DFT results

| compound | space group | system | functional | remark | result | experiment |
|---|---|---|---|---|---|---|
| CdSn₃O₄ | Amm2, orthorhombic | - | rVV10 | without LO-TO splitting | highest Γ-point phonon frequency 468 cm^-1 | - |
| MoPt₂ | Immm, orthorhombic | -0.5% axial strain in the [100] direction | DFT-r2SCAN | - | cell parameter a 2.746 Å; cell length b 3.965 Å; c-axis length 8.306 Å; D_calc 17.85 g/cm3; nearest-neighbor distance averaged over all atoms 2.725 Å; distance from molybdenum to the closest atom in its first coordination shell 2.746 Å | MoPt2 (Immm): a = 2.765, b = 3.938, c = 8.296 Å (diffraction, on the paper's own axes) |
| Ca₃Sc₂O₇ | I4/mmm, tetragonal | - | DFT-HSE06 | - | formation enthalpy -2.66 eV per atom | - |
| HfMnPdRh | F-43m, cubic | - | PET-OMat-S (machine-learned potential) | doubtful: the cell is unstable against strain in DFT | elastic stiffness c11 118.4 GPa; elastic stiffness c12 154.6 GPa; elastic stiffness c44 72.72 GPa | - |
| Be₂SSe | P-4m2, tetragonal | P = 4 GPa | HSE12s | - | calculated VBM–CBM gap 3.29 eV | - |
| Pt₂Pd₃ | I4/mmm, tetragonal | +0.5% isotropic strain within the (110) plane | DFT-HSE06 | - | calculated VBM–CBM gap 0.00 eV | - |
| WMo | P2₁/m, monoclinic | - | DFT-PBEsol | - | volume per atom 15.5 Å³/atom | - |
| AuBiF₄ | I4₁/amd, tetragonal | - | DFT-HSE06 | - | calculated Eg (direct) 3.607 eV; hole conductivity effective mass (directional harmonic mean) 6.184 m_0 | - |
| Pb2Zn2STe3 | Pm | - | DFT-r2SCAN | - | volume per atom 30.3 Å³/atom | - |
| Sc₃InN₄ | Pmmm, orthorhombic | - | DFT-PBEsol | - | bulk modulus B0 204 GPa | - |
| SnPtS₂TeSe | C2/m, monoclinic | -2.4% axial strain in the [010] direction | r2SCAN+D3(BJ) | - | strain energy per atom 4.590 meV atom⁻¹; uniaxial stress (tension positive) -2.531 GPa | - |
| Ta₉Sn₂Pb | C2/m, monoclinic | - | DFT-r2SCAN | without LO-TO splitting | highest Γ-point phonon frequency 211 cm^-1 | - |
| L12 PdCu3 | Pm-3m | - | PET-OMAD-S (machine-learned potential) | - | formation enthalpy -0.10 eV per atom | - |
| RuCu₈ | I4/mmm, tetragonal | P = 12 GPa | PET-MAD-S 1.6 (machine-learned potential) | - | volume per atom 11.0 Å³/atom | - |
| Li₂InGaSe₄ | I-4, tetragonal | - | rev-vdW-DF2 | - | hole conductivity effective mass (directional harmonic mean) 0.472 m_0 | - |
| scandium orthoniobate (ScNbO₄) | C2/m, monoclinic | - | PET-OMAD-S (machine-learned potential) | - | Debye characteristic temperature from elastic data 488.3 K | - |